First-principles data

HSE03 run on w-BN (P63mc), (11-20) surface, 6.4 Å film finished: electron affinity (EA) = 2.4 eV; vs experiment: BN (cubic, F-43m): electron affinity -0.3 eV
r2SCAN run on hafnium(IV) silicate (HfSiO4) (P-421m), (100) slab, thickness t = 6.7 Å finished: surface formation energy = 0.8 J/m2
PBE+D3(BJ) run on TiHfS4 (C2/c), nanosheet, 2L finished: valence band maximum below the vacuum level = 6.0 eV
r2SCAN run on BiNa3O4 (P2/c), Zr_Bi, site fraction 1/4 finished: lattice parameter along the a axis = 5.807 angstrom, cell length b = 6.690 angstrom, lattice parameter c = 5.658 angstrom, doped-site bond distance d_avg, averaged over the 6 nearest neighbours = 2.119 angstrom, volumetric strain based on volume per atom = -0.012 %
PBEsol run on ZnSiO3 (C2/m), neutral O interstitial, 30-atom cell finished: total spin magnetic moment of the cell = 2 μ_B, maximum site-projected spin moment = 1.102 μ_B
PBE+D3 run on Al2S3 (R-3c), (10-11) surface, 5.0 Å film finished: calculated energy band gap = 1.9 eV; vs experiment: bulk Al2S3 (α, P61): band gap 4.1 eV (300 K)
PBE0@PBE run on Mg2SO (P4/mmm) finished: calculated energy band gap = 5.1 eV
HSE06@PBE run on HfPbS3 (Pnma) finished: calculated smallest direct gap = 2.422 eV
r2SCAN run on PbSiGe2 (Pmn21), neutral Vac_Pb, 32-atom supercell finished: density of states within about 0.4 eV of the Fermi energy = 0.238 states/eV per atom
r2SCAN run on InScYN3 (P3m1), Sr_Sc, site fraction 1/4 (remark: doubtful: the moment doesn't fit the electron count, so bands are partly filled on this k-mesh) finished: total spin magnetic moment of the cell = 0.563 μ_B, maximum site-projected spin moment = 0.067 μ_B
r2SCAN+rVV10 run on Bi3SbTe6 (Pm), nanosheet, 1-layer slab finished: electron affinity (EA) = 4.3 eV
PBEsol run on MnP-type platinum monosilicide, (010) slab, thickness t = 9.0 Å finished: surface formation energy = 1.7 J/m2
r2SCAN run on PdAsSe (P213) finished: density of states within about 0.4 eV of the Fermi energy = 0.427 states/eV per atom
HSE06 run on TiS3 (P21/m), sheet, 2 layers (remark: doubtful: the run may have ended in a false, metastable or unconverged electronic or spin state) finished: calculated energy band gap = 1.1 eV; vs experiment: bulk TiS3 (P21/m): band gap 0.9 eV (77 K, photocurrent spectroscopy)
PBE run on AuAg5In2O4 (Pm) finished: average volume per atom = 20 Å^3/atom
MACE-MPA-0 (machine-learned potential) run on CsLaS2 (R-3m), neutral La vacancy, under +2% of biaxial strain in the (0001) plane (on the ordered crystal's own axes), 28-atom cell, from the pure elements finished: ΔEf = 9.2 eV
LDA run on In5Al2N7 (C2), neutral In vacancy (site 1 of 3), 28-atom cell finished: total spin magnetic moment of the cell = 3 μ_B, maximum site-projected spin moment = 0.732 μ_B
PBE+D3(BJ) run on Sn2NbSe6 (C2/m), nanosheet, 2L finished: workfunction = 5.4 eV
PBE run on Mg5ZnO6 (C2/m), neutral O vacancy (next to 4 Mg and 2 Zn), 24-atom cell finished: calculated width of the largest electronic gap close to EF = 2.101 eV, calculated HOMO-LUMO gap = 2.101 eV
LDA run on B1 yttrium(III) nitride finished: average volume per atom = 14 Å^3/atom; vs experiment: volume 14.50 Å³/atom (diffraction)
PBE+D3(BJ) run on SbAsP2 (P1), nanosheet, 3L finished: energy of cleavage = 0.7 J/m2
r2SCAN run on NbWMoVO8 (Pmmm) (remark: doubtful: the cell and its end members may not have kept one structure) finished: mixing energy relative to VW2NbO8 and VMo2NbO8 in the Pmmm structure = 1.798 meV per atom
PBE run on magnesium titanium trioxide (MgTiO3) (C2/m) (remark: without LO-TO splitting) finished: ω_max(Γ) = 760 1/cm; vs experiment: MgTiO3 (R-3): highest zone-centre phonon 714 cm⁻¹ (powder, 293 K, Raman spectroscopy)
PBEsol run on TiVO4 (Cmmm), (010) surface, 6.5 Å film finished: surface formation energy = 0.3 J/m2